{"compound": "CuAl2-type AgIn2", "method": "optB88-vdW", "ΔEf [eV/atom]": 0.0}
{"compound": "BaPbF4", "space_group": "P4/mmm", "method": "DFT (PBEsol)", "remark": "doubtful", "static relative permittivity": 30}
{"compound": "TaRhP", "space_group": "P-62m", "method": "DFT (PBEsol)", "remark": "without LO-TO splitting", "highest phonon wavenumber at q = 0 (without LO–TO splitting) [cm-1]": 415}
{"compound": "LaTi2MgC", "space_group": "P4/mmm", "method": "DFT (r2SCAN)", "average volume per atom [Å³ per atom]": 20}
{"compound": "MAX-phase Ta2GaC", "system": "ε_biax = +1.2% in the (0001) plane", "method": "DFT (PBEsol)", "lowest optical phonon frequency at Γ (imaginary shown as negative) [cm-1]": 63.55}
{"compound": "cesium hexabromozirconate", "space_group": "P-3m1", "method": "DD-RSH-CAM", "calculated bandgap [eV]": 5.4, "experiment": "Cs2ZrBr6 (Fm-3m): optical gap 3.76 eV (nanostructure, UV-visible absorption onset)"}
{"compound": "La8AgAuAl2", "space_group": "I4/mmm", "system": "strained +1.5% in shear between [100] and [001]", "method": "DFT (PBEsol)", "N(E) within ~0.4 eV of EF [states/eV per atom]": 1.010, "strain energy per atom [meV/atom]": 0.530, "τ [GPa]": 0.389}
{"compound": "ScBiO3", "space_group": "Cc", "system": "ε_biax = -1.5% in the (001) plane", "method": "DFT (PBEsol)", "average volume per atom [Å³ per atom]": 13, "experiment": "unstrained ScBiO3 (C2): volume 13.73 Å³/atom (diffraction)"}
{"compound": "B3 beryllium selenide", "method": "DFT-LDA", "calculated bandgap [eV]": 2.4, "experiment": "band gap 4.3 eV (adamantine, 300 K)"}
{"compound": "cobalt thiogallate", "space_group": "I-4", "method": "LMBJ", "magnetic moment per atom [μB per atom]": 0.4}
{"compound": "Ba4Hf3TiO12", "space_group": "Amm2", "method": "DFT (PBEsol)", "remark": "without LO-TO splitting", "highest phonon wavenumber at q = 0 (without LO–TO splitting) [cm-1]": 729}
{"compound": "YScAl2N4", "space_group": "C2/m", "system": "ε_biax = +1.2% in the (010) plane", "method": "DFT (PBEsol)", "strain energy per atom [meV/atom]": 3.895, "mean in-plane stress σ∥ (positive = tensile) [GPa]": 4.798}